Calculated properties

PBEsol+D3(BJ) gives a (110) slab of vacancy-ordered double perovskite Cs2SnCl6 (film thickness 7.3 Å) a theoretical energy band gap of 2.89 eV. As measured, bulk Cs2SnCl6 (Fm-3m) has an optical gap of 4.89 eV (powder, diffuse reflectance).
PW91 gives NaAg2In3S6 in C2/m a theoretical energy band gap of 0.36 eV.
DFT-LDA predicts that tetragonal La2Ni2In in P4/mbm has a theoretical energy band gap of 0.00 eV. Experimentally, it has a band gap of 0 eV (a metal, no gap).
DFT-LDA predicts that orthorhombic Sb2Se3 in Pnma (remark: doubtful: the k-points may have missed a band edge, or a crossing of bands) has a theoretical energy band gap of 0.73 eV. In the lab, it shows a band gap of 1.15 eV.
DFT-LDA predicts that Au6InSn in P4/mmm has a theoretical energy band gap of 0.00 eV.
r2SCAN+rVV10 predicts that a two-dimensional crystal of monoclinic TaWS4 in Cm (1-layer) has a theoretical energy band gap of 0.00 eV.
HSE06@PBE predicts that orthorhombic CaBr2 has a theoretical energy band gap of 5.86 eV.
GGA-PBEsol predicts that the (100) surface of β-Ga2O3 in C2/m (17.9 Å film) has a theoretical energy band gap of 2.21 eV. In experiments on bulk Ga2O3 (β, C2/m), the optical gap is 4.7 eV (single crystal, (100) face, UV transmission).
HSE gives a two-dimensional crystal of BaZrPCl a theoretical energy band gap of 0.68 eV.
GGA-PBEsol gives a (001) slab of NaCl-type CaS (film thickness 8.5 Å) a theoretical energy band gap of 2.36 eV. Experiment gives bulk CaS (Fm-3m) a band gap of 4.4 eV.
r²SCAN gives a (11-20) slab of rhombohedral WTiC2 in R-3m (film thickness 7.6 Å) a theoretical energy band gap of 0.00 eV.
HSE gives a (001) slab of cubic CdO in Fm-3m (film thickness 14.1 Å) a theoretical energy band gap of 0.95 eV. Measurements on bulk CdO (Fm-3m) find a band gap of 0.8 eV.
DFT-LDA gives Sr2HfZrO6 in P4/mbm a theoretical energy band gap of 3.82 eV.
HSE06@PBE predicts that cotunnite (PbCl2) in Pnma has a theoretical energy band gap of 4.76 eV. In experiments on it, the band gap is 4.86 eV (probably a direct gap, at an unstated temperature, from optical spectra, on microcrystals embedded in NaCl).
HSE gives hexagonal KZn4AsO3 in P-6m2 a theoretical energy band gap of 0.84 eV.
PBEsol+D3(BJ) gives hexagonal SiC in P-6m2 a theoretical energy band gap of 0.29 eV. Experiment gives SiC (phase not stated) a band gap of 3.0 eV (298 K).
HSE predicts that R8 Si has a theoretical energy band gap of 0.27 eV. Experimentally, Si (crystalline, Fd-3m) has a band gap of 1.1 eV.
GGA-PBEsol predicts that tetragonal SiGe2N4 in I-42d has a theoretical energy band gap of 2.56 eV.
GGA-PBE gives a film with its surfaces parallel to the (001) planes of LiAg2 (~14 Å thick ({0001} of the parent hexagonal lattice), outermost Ag replaced by Cu) a theoretical energy band gap of 0.00 eV.
HSE06@PBE gives CuPt-type In0.5Ga0.5P a theoretical energy band gap of 1.48 eV. Experimentally, it has a band gap of 1.85 eV (CuPt-ordered, 298 K, ordered alloy, smallest gap observed).
GGA-PBEsol gives a (001) slab of orthorhombic ZnBi in Pbca (film thickness 8.3 Å) (remark: doubtful: the gap is so narrow that the bands may be crossed or inverted) a theoretical energy band gap of 0.11 eV.
HSE06@PBE predicts that the (110) surface of zinc-blende GaP in F-43m (17.3 Å film) has a theoretical energy band gap of 1.71 eV. When GaP (F-43m) is measured, the band gap is 2.24 eV (p-type).
r²SCAN gives monoclinic InGaAlSb2As in Pm a theoretical energy band gap of 0.17 eV.
r²SCAN predicts that the (100) surface of MgCd2S3 in Pmn21 (8.2 Å film) has a theoretical energy band gap of 2.62 eV.